Calculated properties

When tetragonal PdZr8 (I4/mmm, #139) is calculated with DFT (PBEsol), the volume is 21 Å³ per atom.
When monoclinic AsBi5 (Cm, #8) is calculated with rVV10, the volume is 36 Å³ per atom.
We ran HSE06 hybrid DFT on orthorhombic AlNaH2 (Cmcm, #63) and found that its volume is 16 Å³ per atom.
We ran HSE06 hybrid DFT on tetragonal HgBeGe2As4 (I-42m, #121) and found that its volume is 22 Å³ per atom.
When orthorhombic MoTi2Si6 (C222, #21) is calculated with DFT (PBEsol), the volume is 14 Å³ per atom.
When tetragonal Mg2Cd3SeTe4 (I-4m2, #119) (P = 2 GPa) is calculated with r2SCAN+D3(BJ)-ATM+SOC, the volume is 31 Å³ per atom.
We ran HSEsol on La3Au3BiSbPH3 (R3) and found that its volume is 20 Å³ per atom.
We ran DFT-LDA on cubic BiInMg (F-43m, #216) and found that its volume is 28 Å³ per atom.
When hexagonal RhW2C (P63/mmc, #194) is calculated with r2SCAN meta-GGA, the volume is 13 Å³ per atom.
We ran DFT (PBEsol) on cubic AlB3N4 (P-43m, #215) (P = 4 GPa) and found that its volume is 7 Å³ per atom.
When Sn7C (P-43m) is calculated with PET-MAD-S 1.6 (machine-learned potential), the volume is 29 Å³ per atom.
When tetragonal ZnCs2Cl4F (P4/mmm, #123) is calculated with r2SCAN meta-GGA, the volume is 31 Å³ per atom.
When tetragonal B3N2P (I-4m2, #119) (P = 20 GPa) is calculated with DFT (PBEsol), the volume is 7 Å³ per atom.
We ran r2SCAN meta-GGA on Ir2CrGaO8 (Immm) and found that its volume is 10 Å³ per atom.
We ran r2SCAN meta-GGA on hexagonal NiFeP (P-62m, #189) and found that its volume is 11 Å³ per atom.
We ran PET-OMAD-S (machine-learned potential) on monoclinic PbZn2SrTeSe3 (Pm, #6) and found that its volume is 28 Å³ per atom.
We ran DFT (PBEsol) on Sn7Si (R3m) (+1.5% biaxial strain in the (11-20) plane) and found that its volume is 34 Å³ per atom.
We ran SevenNet-0 (machine-learned potential) on Sn3Ge2Si (I-4m2) and found that its volume is 29 Å³ per atom.
In the lab, unstrained Ag2GeS3 (Cmc21) shows a volume of 22.06 Å³/atom (diffraction). When monoclinic Ag2GeS3 (Cc, #9) (-1% (010) biaxial strain) is calculated with r2SCAN meta-GGA, the volume is 22 Å³ per atom.
We ran MACE-MPA-0 (machine-learned potential) on AgSn2 (R-3m) (remark: doubtful) and found that its volume is 27 Å³ per atom.
When trigonal Ti2TaS5Se (P3m1, #156) is calculated with r2SCAN+D3(BJ), the volume is 20 Å³ per atom.
When trigonal AlGaNP (P3m1, #156) (P = 4.5 GPa) is calculated with r2SCAN meta-GGA, the volume is 15 Å³ per atom.
When tetragonal NbV4Si4 (I4/m, #87) is calculated with PET-OMat-S (machine-learned potential), the volume is 14 Å³ per atom.
When LaCoNiAs2 (I-4m2) (-2% uniaxial strain along [001]) is calculated with HSE06 hybrid DFT (remark: doubtful), the volume is 18 Å³ per atom.